## K1 S2 Y1 (R-3m), (11-20) slab, thickness t = 8.1 Å
r2SCAN results
ionization potential (IP): 4.90 eV

## BiAsSe2Te (R3m), sheet, 3 layers
LDA results
remark: doubtful
ionization potential (IP): 5.74 eV

## Sb4 Se3 Te3 (C2/m), 2D slab, 2 monolayers
HSE06 results
ionization potential (IP): 5.05 eV

## O6 Sn1 Sr2 Ti1 (I4/m), (100) slab, thickness t = 8.4 Å
PBE results
ionization potential (IP): 6.12 eV

## S2 Sb2 Sn1 Te2 (R3m), 2D slab, 1 monolayer
HSE06 results
remark: doubtful
ionization potential (IP): 4.74 eV

## Al2 Se1 Te1, neutral Se antisite on the Te site in a sheet, 36-atom supercell
r2SCAN results
remark: doubtful
ionization potential (IP): 5.71 eV

## Cd1 S2 Zn1 (P3m1), (11-20) slab, thickness t = 7.9 Å
revPBE results
ionization potential (IP): 6.10 eV

## Ca1 Mg2 Sb2 (P-3m1), (0001) slab, thickness t = 7.5 Å
PBE+D3(BJ) results
ionization potential (IP): 3.98 eV

## La2 O2 Se1 (P-3m1), (11-20) slab, thickness t = 4.0 Å
PBE+D3(BJ) results
ionization potential (IP): 4.40 eV

## ZnTe (F-43m), (110) surface, 15.0 Å film
PBE results
ionization potential (IP): 5.09 eV
experiment: ionisation energy = 5.76 eV ((110) face)

## zinc-blende GaSb, (110) slab, thickness t = 8.8 Å
PW91 results
ionization potential (IP): 4.46 eV
experiment: ionisation energy = 4.79 eV (single crystal, (110) face, 1x1 surface)

## tetragonal WO3 (P4/ncc), (100) surface, 13.4 Å film
HSE06 results
ionization potential (IP): 9.71 eV

## TiO2-II (Pbcn), (100) slab, thickness t = 6.8 Å
PBEsol results
ionization potential (IP): 7.82 eV
experiment: TiO2 (phase not stated): ionisation energy = 7.3 eV

## S2 W1, Se at the S position in a sheet, 1 of 24 replaced
PBE results
remark: doubtful
ionization potential (IP): 5.65 eV

## Hf1 Se6 Zr1, 2D slab
PBE results
remark: doubtful
ionization potential (IP): 5.32 eV

## chalcopyrite AgGaS2, (110) slab, thickness t = 8.0 Å
HSE06@PBE results
ionization potential (IP): 6.77 eV

## Mo4 S3 Se4 Te1, 2D slab
LDA results
remark: doubtful
ionization potential (IP): 5.45 eV

## Al5GaN6 (P31m), (10-10) surface, 4.7 Å film
HSE06@PBE results
ionization potential (IP): 6.28 eV

## WMoSe3Te (P2/m), sheet, 1 layer
LDA results
remark: doubtful
ionization potential (IP): 5.04 eV

## Hf1 O2, film with its surfaces parallel to the (001) planes, approx. thickness 10 Å, Se instead of the outermost O
LDA results
ionization potential (IP): 6.78 eV

## HfPtSSe3 (Pm), sheet, 2 layers
HSEsol results
remark: doubtful
ionization potential (IP): 5.70 eV

## Al1 O3 Sc1 (R3c), (11-20) slab, thickness t = 7.6 Å
LDA results
ionization potential (IP): 6.95 eV

## N2 Si1 Zn1 (R3m), (11-20) slab, thickness t = 9.2 Å
PBE results
ionization potential (IP): 5.38 eV

## LiCuClBr (P3m1), (11-20) surface, 3.9 Å film
HSE06 results
ionization potential (IP): 6.27 eV